DFT results

Within PET-OMat-S (machine-learned potential), tetragonal Eu1 Mn1 Sb2 (I4/mmm) (remark: not the ground state) is found to have a C44 of 25.34 GPa. orthorhombic Al1 Ca1 Li1 P2 (Pmmm) (-2.25% (001) biaxial strain) was studied in DFT (PBE), where its near-Fermi-level density of states (DOS, window half-width ≈ 0.2 eV) equals 0.496 states/eV per atom and its mean in-plane stress (negative in compression) equals -0.800 GPa. PdNiV (P4/nmm) was studied in DFT (PBEsol), where its near-Fermi-level density of states (DOS, window half-width ≈ 0.2 eV) equals 1.028 states/eV per atom, its degree of spin polarisation around E_F equals 28.86 %, its largest local spin magnetic moment μ_spin equals 0.754 μB, its directionally averaged bare plasma frequency equals 3.180 eV, its basal-plane Drude plasma energy ħω_p equals 3.349 eV and its Drude plasma frequency for light polarized along c equals 2.811 eV. Within HSEsol, trigonal ordered In₀.₂₅Ga₀.₇₅S (P3m1) is found to have a calculated band-gap energy of 2.02 eV. Within DFT (PBE), cubic H3 K1 Nb1 (Pm3̄m) (-1% (111) biaxial strain) is found to have a V/N of 12.5 Å3/atom. Within r2SCAN meta-GGA, InGaN2 (P3m1) (-4.5% uniaxial strain along [1-100]) (remark: without LO-TO splitting) is found to have a highest Γ-point phonon frequency of 674 cm⁻¹. Within DFT (PBE), tetragonal ordered Ga₀.₅Al₀.₅P (P4̄m2) is found to have a lattice parameter a of 3.896 Å, a length of lattice vector c of 5.502 Å, a density of 3.155 g/cm^3 and a mean nearest-neighbor separation of 2.382 Å. Within DFT (PBE), CsCl-type ruthenium monosilicide is found to have a density of 8.473 g/cm^3, a mean nearest-neighbor separation of 2.543 Å, a lattice parameter a of 2.936 Å and an avg. NN distance at the Si site (8 neighbors) of 2.543 Å. As measured, it has a density of 8.5 g/cm³ (β, B2) and a = 2.909 Å (CsCl type). Within DFT (PBEsol), monoclinic Cr3 Mn1 Se4 (P2/m) (+1.2% strain applied along the [100] axis) is found to have a lattice parameter a of 5.966 Å, a unit-cell parameter b of 3.573 Å, a length of lattice vector c of 6.195 Å, a density of 6.625 g/cm^3, a mean nearest-neighbor separation of 2.530 Å and a shortest Se–neighbor distance in the first coordination shell of 2.509 Å. Within optB88-vdW, monoclinic Pt1 S4 Sn1 (C2/m) (-1.5% (001) biaxial strain) is found to have a CBM effective mass of 0.41 m0. Within r2SCAN meta-GGA, rhombohedral Au1 Pd4 Sc1 Zn2 (R3̄m) is found to have a near-Fermi-level density of states (DOS, window half-width ≈ 0.2 eV) of 0.436 states/eV per atom. Within SevenNet-l3i5 (machine-learned potential), Co2Ni2GeSi3 (Pm) is found to have a ΔE_f of -0.46 eV/atom. BaSrTi2O6 (Pm) was studied in rigid-ion Morse (force field) (remark: doubtful), where its V/N equals 12.4 Å3/atom. 10H-ZnS (P63mc) (+3% uniaxial strain along [11-20]) was studied in Stillinger-Weber (force field), where its V/N equals 19.9 Å3/atom. In the lab, unstrained ZnS (10-layer polytype, P63mc) shows a volume of 19.76 Å³/atom (diffraction). Within DFT (PBEsol), cubic Ag1 Au1 Zn2 (Fm3̄m) is found to have a B_0 of 130 GPa. Within HSEsol, trigonal ordered Mg₀.₂₅Zn₀.₇₅S (P3m1) (+3% (0001) biaxial strain, out-of-plane dimension fixed) is found to have a calculated smallest valence-to-conduction band gap at the same k-point of 3.229 eV. In experiments on Mg0.25Zn0.75S (alloy, P63mc), the band gap is 3.95 eV (film, 300 K, optical transmission). rutile TiO2 (P42/mnm) was studied in PET-OMat-S (machine-learned potential) (remark: without LO-TO splitting), where its highest Γ-point phonon frequency equals 769 cm⁻¹. As measured, TiO2 (P42/mnm) has a highest zone-centre phonon of 828 cm⁻¹ (300 K, polarised Raman). trigonal ordered Si₀.₁₂₅Ge₀.₈₇₅ (P3m1) was studied in revTPSS (remark: doubtful: the gap is so narrow that the bands may be crossed or inverted), where its calculated band-gap energy equals 0.12 eV. Within HSE06 hybrid DFT, CdBe3S2Se2 (P3m1) (at 8 GPa) is found to have a calculated smallest valence-to-conduction band gap at the same k-point of 1.865 eV. Within DFT (PBEsol), orthorhombic Al4 Cu2 Ni1 Ru1 (Pmmm) is found to have a V/N of 12.7 Å3/atom. Within r2SCAN meta-GGA, cubic Hg1 In1 Li2 (Fm3̄m) (P = 2 GPa) is found to have a near-Fermi-level density of states (DOS, window half-width ≈ 0.2 eV) of 0.266 states/eV per atom. hexagonal Bi1 Mn6 Sn1 (P6̄m2) (-1% (112̄0) biaxial strain) was studied in DFT (PBE), where its lattice parameter a equals 5.506 Å, its length of lattice vector c equals 4.290 Å, its density equals 9.603 g/cm^3, its mean nearest-neighbor separation equals 2.522 Å, its shortest Sn–neighbor distance in the first coordination shell equals 2.762 Å and its first-shell Sn bond distance (max.) equals 2.797 Å. trigonal Ge2 Si1 (P3m1) was studied in PET-OMat-S (machine-learned potential), where its B_0 equals 67 GPa. monoclinic Co2 Cu1 Ru1 (C2/m) was studied in SevenNet-0 (machine-learned potential) (remark: not the ground state), where its lowest zone-center optical phonon frequency (negative if imaginary) equals 88.38 cm⁻¹. orthorhombic As2 Ge1 K2 (Ibam) was studied in PET-OMAD-S (machine-learned potential), where its V/N equals 30.3 Å3/atom. As measured, As2 Ge1 K2 (Ibam) has a volume of 30.58 Å³/atom (diffraction). cubic Cu1 Li1 S1 (F4̄3m) (P = 4 GPa) was studied in PBEsol+U, where its calculated band-gap energy equals 1.77 eV. As measured, Cu1 Li1 S1 (phase not stated) has an optical gap of 2.5 eV (forbidden direct transition assumed, sputtered film, optical transmission and reflection). Within HSE06@PBE, trigonal S4 Sn1 Zr1 (P3̄m1) is found to have a calculated smallest valence-to-conduction band gap at the same k-point of 2.522 eV. trigonal ordered CdSe₀.₅Te₀.₅ (P3m1) was studied in DFT (PBE), where its V/N equals 33.4 Å3/atom. Within PET-OMAD-S (machine-learned potential), purple gold (AuAl₂) is found to have a lowest zone-center optical phonon frequency (negative if imaginary) of 221.3 cm⁻¹. Within PBE0@PBE, trigonal Bi1 Ge1 Sb3 Te7 (P3m1) (-0.8% strain applied along the [11̄00] axis) (remark: doubtful: the step to a band edge, which was taken from another method's bands, may not hold here) is found to have a calculated smallest valence-to-conduction band gap at the same k-point of 0.791 eV. Within DFT (PBE), cubic Co8 Ga4 Nb3 Ni1 (Pm3̄m) is found to have a net magnetization of 0.48 μ_B/atom. Within DFT (PBE), VCo2NiSi2 (Pmn21) (at 6 GPa) is found to have a near-Fermi-level density of states (DOS, window half-width ≈ 0.4 eV) of 0.959 states/eV per atom.